| compound | symmetry | case | experiment | method | volume per atom [Å³/atom] |
|---|---|---|---|---|---|
| BaBe2As2 | I4/mmm | - | - | mBEEF | 19.8 |
| WAg2Ni | Pmmm | - | - | r2SCAN meta-GGA | 15.0 |
| Sn₂YLa | Amm2 | - | - | DFT (PBEsol) | 28.9 |
| trigonal barium disilicide | - | -2.4% uniaxial strain along [0001] | unstrained BaSi2 (P-3m1): volume = 25.20 Å³/atom (diffraction) | DFT (PBEsol) | 24.3 |
| PtRbO₆I | P312 | +1.6% biaxial strain in the (11-20) plane | - | r2SCAN meta-GGA | 17.0 |
| MoNbVP₃ | R3 | +0.8% biaxial strain in the (0001) plane | - | r2SCAN meta-GGA | 14.8 |
| KRb₂TeH | P4/mmm | +3% uniaxial strain along [100] | - | SG4 | 33.7 |
| ZnScInSSe3 | P1 | - | - | DFT (PBEsol) | 25.9 |